Simulation summary

We ran rVV10 on EuK2Se5Si [P21/c, No. 14] (remark: in its own antiferromagnetic order) and found that its total magnetic moment per atom is 0.00 μ_B/atom.
We ran rev-vdW-DF2 on Co2GeMn [Fm-3m, No. 225] and found that its total magnetic moment per atom is 1.25 μ_B/atom. Measurements on Co2GeMn (Fm-3m) find a saturation moment per atom of 1.23 μB (Heusler).
We ran BEEF-vdW on FeTi [Pm-3m, No. 221] and found that its total magnetic moment per atom is 0.00 μ_B/atom.
We ran revPBE+D3 on 1T-chromium ditelluride (remark: D3 may have made this false) and found that its total magnetic moment per atom is 0.80 μ_B/atom. Experiment gives CrTe2 (P-3m1) a saturation moment per atom of 0.5667 μB.
We ran HSE06+D3 on Heusler MnRh2Sn [Fm-3m, No. 225] and found that its total magnetic moment per atom is 1.28 μ_B/atom. Experimentally, it has a saturation moment per atom of 0.775 μB (L21, spontaneous magnetisation at 4.2 or 5 K).
We ran rev-vdW-DF2 on Cr23C6 [Fm-3m] and found that its total magnetic moment per atom is 0.00 μ_B/atom.
We ran r²SCAN+D3 on C14 Laves phase Fe2Ta and found that its total magnetic moment per atom is 1.42 μ_B/atom.
When iron(III) oxychloride [Pmmn, No. 59] is calculated with RPBE (remark: it relaxed far from the starting structure; in its own antiferromagnetic order), the total magnetic moment per atom is 0.00 μ_B/atom.
When lacunar spinel GaSe8V4 [F-43m, No. 216] is calculated with PBEsol, the total magnetic moment per atom is 0.38 μ_B/atom. In experiments on GaSe8V4 (rhombohedral lacunar spinel, R3m), the saturation moment per atom is 0.06462 μB (single crystal, in a saturating field, SQUID magnetometry).
When Magnéli phase tetratitanium heptaoxide is calculated with r²SCANh (remark: in its own antiferromagnetic order), the total magnetic moment per atom is 0.00 μ_B/atom.
We ran optB88-vdW on B2Co3Lu [P6/mmm, No. 191] and found that its total magnetic moment per atom is 0.00 μ_B/atom.
We ran r²SCAN+rVV10 on dithorium trisulfide [Pnma, No. 62] and found that its total magnetic moment per atom is 0.06 μ_B/atom.
When iron(II) orthosilicate [Pnma, No. 62] is calculated with HSE06+D3 (remark: D3 may have made this false; in its own antiferromagnetic order), the total magnetic moment per atom is 0.00 μ_B/atom.
We ran HSEsol on alpha-calcium metal and found that its total magnetic moment per atom is 0.00 μ_B/atom.
We ran rVV10 on full-Heusler Ru2SiV (remark: in its own antiferromagnetic order) and found that its total magnetic moment per atom is 0.00 μ_B/atom.
We ran SCAN on C15 Cr2Nb and found that its total magnetic moment per atom is 0.00 μ_B/atom.